Simulation summary

Compound & Space group & Case & Functional & Remark & Result & experiment \\
\hline
CdZnSSe & Cm & - & HSE06@PBE & - & calculated widest gap near the Fermi level 1.981 eV; calculated gap between filled and empty levels 1.981 eV & Cd0.5Zn0.5S0.5Se0.5 (wurtzite, P63mc): band gap 2.43 eV (film, 300 K, optical transmission) \\
beta-trigermanium tetranitride & P6$_3$/m & O$_\text{i}^{0}$, 28-atom cell & PBE & - & calculated widest gap near the Fermi level 1.838 eV; calculated gap between filled and empty levels 1.838 eV & - \\
Sn4S7Se & R3m & neutral Se-on-Sn antisite (next to 6 S), 24-atom cell & LDA & - & calculated widest gap near the Fermi level 0.715 eV; calculated gap between filled and empty levels 0.715 eV & - \\
Sc$_2$In$_2$GaN$_5$ & R3m & Ga$_\text{In}^{0}$ (site 2 of 2), 30-atom cell & PBE0 & - & calculated widest gap near the Fermi level 2.813 eV; calculated gap between filled and empty levels 2.813 eV & - \\
wurtzite magnesium telluride & - & Sb$_\text{Te}$, 1 in 18 & HSE06 & - & calculated widest gap near the Fermi level 2.165 eV; calculated gap between filled and empty levels 0.610 eV; net spin moment of the cell 1 μB; largest spin moment on one atom 0.292 μB & undoped MgTe (β, wurtzite, P63mc): band gap 3.49 eV (direct) \\
ordered Hg$_{0.5}$Zn$_{0.5}$S & P3m1 & Al$_\text{Zn}$, 1 in 9 & PBEsol & - & calculated widest gap near the Fermi level 0.321 eV; calculated gap between filled and empty levels 0.000 eV & - \\
Cu$_2$Ga$_2$SSe$_3$ & C2 & V$_\text{Se}^{0}$ (site 1 of 2), 32-atom cell & rSCAN & - & calculated widest gap near the Fermi level 0.648 eV; calculated gap between filled and empty levels 0.648 eV & undoped CuGaS0.5Se1.5 (alloy, I-42d): optical gap 1.67 eV (absorption) \\
theta-aluminum(III) oxide & - & V$_\text{O}^{0}$ (site 2 of 3), 30-atom cell & PBE+D4 & - & calculated widest gap near the Fermi level 3.535 eV; calculated gap between filled and empty levels 3.535 eV & undoped Al2O3 (θ, C2/m): band gap 7.4 eV \\
Cd2PCl & R3m & under +2.4% of biaxial strain in the (0001) plane (on the ordered crystal's own axes) & r²SCAN & - & calculated widest gap near the Fermi level 0.584 eV; calculated gap between filled and empty levels 0.000 eV & - \\
SnPtS$_4$ & P2/m & under -2.25% of biaxial strain in the (001) plane ({10-10} on the underlying hexagonal axes) & HSE06@PBE & - & calculated widest gap near the Fermi level 1.126 eV; calculated gap between filled and empty levels 1.126 eV & - \\
BaSr2Ti3O9 & P-3m1 & V substituting for Ti (site 2 of 2), 1 in 6 & PBE & doubtful: the moment doesn't fit the electron count, so bands are partly filled on this k-mesh & calculated widest gap near the Fermi level 1.327 eV; calculated gap between filled and empty levels 0.000 eV & - \\
SnO$_2$ (tin(IV) oxide) & Pbca & - & PBEsol & - & calculated widest gap near the Fermi level 1.212 eV; calculated gap between filled and empty levels 1.212 eV & SnO2 (tetragonal, P42/mnm): band gap 3.6 eV \\